Computed values

formula, space group, case, method, result, experimental value
Au3Ag2Zn, Cmmm, -0.5% uniaxial strain along [100], r2SCAN meta-GGA, maximum first-shell Ag–neighbour separation r_max 2.992 Å; mean strain normal to the load axis 0.238 %, -
La5AgS8, I-4, -, HSE06 hybrid DFT, calculated lowest direct bandgap 2.715 eV, -
SBr3, Cm, -, r2SCAN+D3(BJ), average volume per atom 29.7 Å³ per atom, -
Sc2CoRh3Sn2, Fmmm, +1.5% strain applied along the [100] axis, GGA-PBEsol, average volume per atom 15.9 Å³ per atom, -
lanthanum lutetium oxide, P2/c, -, SevenNet-0 (machine-learned potential), average volume per atom 14.6 Å³ per atom, -
MoFe2Pt3, P4/mmm, -, EAM (force field), min. optical phonon freq. at Γ (imag. as negative) 54.87 cm⁻¹, -
HfRhAgSn, F-43m, constrained to the TiRhAgSn lattice, GGA-PBEsol, calculated electronic band gap 0.00 eV, -
manganese monogermanide, P6/mmm, -, PET-OMat-S (machine-learned potential), bulk elastic modulus 128 GPa, "MnGe (cubic B20, P213): bulk modulus = 106 GPa (powder, neutron diffraction under pressure)"
Sc4Si2N, I4/mmm, on the lattice of Sc4Ge2N, HSE06 hybrid DFT, calculated electronic band gap 0.00 eV, -
Ru6CoAu, Pm-3, -, r2SCAN-L, calculated electronic band gap 0.00 eV, -
MgPbHg2Te4, I-42m, -, HSE06 hybrid DFT, calculated electronic band gap 0.78 eV, -
RuTaO4, P2/c, -, GGA-PBEsol, DOS near EF (about ±0.4 eV) 0.461 states/eV per atom; spin polarization around the Fermi energy -47.35 %; maximum local spin moment 0.666 μ_B, -